First-principles data

r2SCAN predicts that nitratine (NaNO$_{3}$) has a cell parameter a of 5.075 Å and a unit-cell edge length c of 16.39 Å. Experimentally, it has a = 5.066, c = 16.593 Å (120 K, neutron diffraction).
PBE predicts that θ-Al2Cu in I4/mcm has a cell parameter a of 6.064 Å and a unit-cell edge length c of 4.890 Å. Experimentally, Al2Cu (I4/mcm) has a = 6.07, c = 4.87 Å (θ (tetragonal), precipitate in Al alloy matrix).
r2SCAN+rVV10 predicts that Sb$_{2}$Se$_{3}$ in Pnma (remark: doubtful: it includes the strain energy of another functional's geometry) has a ΔH$_{f}$ of -0.28 eV per atom. When it is measured, the formation enthalpy is -127 kJ/mol (orthorhombic).
PBEsol gives a CoCu(11$\bar{2}$0) slab in P$\bar{6}$m2 (6.1 Å thin film) a net magnetization of 0.87 Bohr magnetons per atom.